According to HSE06, trirutile-type Ta₂MgO₆ has a volume of 11 Å³/atom. Experiment gives Ta2MgO6 (P42/mnm) a volume of 11.38 Å³/atom (diffraction).
According to HSE06, WY₂O₆ in P2/c has a computed energy gap of 4.9 eV.
According to r2SCAN, ThRhAlSi in Cmcm has a computed energy gap of 0.0 eV.
At the r2SCAN level, SnTiRa₂O₆ in Fm3̄m shows a theoretical density of 8.52 g/cm3, a ΔE vs. competing phases of 4 meV per atom and an energy of cohesion of 5.62 eV per atom.
At the r²SCAN+U level, CrF2 in P21/c shows a largest local moment of 3.12 Bohr magnetons, a net magnetization of 1.19 T and an energy of the lowest non-ferromagnetic order relative to the ferromagnetic state of 2 meV per magnetic atom. When CrF2 (P21/c) is measured, the ordered moment is 3.96 μB (for Cr, 4.2 K).
According to r2SCAN, Mg₆Ca₇Si₁₄ in P6/mmm has an E_form of -0.3 eV per atom.
At the r2SCAN level, WTa₃S₈ in P6₃/mmc shows a theoretical density of 6.80 g/cm3, a ΔE vs. competing phases of 12 meV per atom, an energy of cohesion of 5.74 eV per atom and a N(E_F) of 0.57 per eV per atom.
According to r2SCAN, IrThSb in Pnma has a theoretical density of 13.21 g/cm3, a ΔE vs. competing phases of 69 meV per atom, an energy of cohesion of 6.17 eV per atom and a N(E_F) of 0.15 per eV per atom.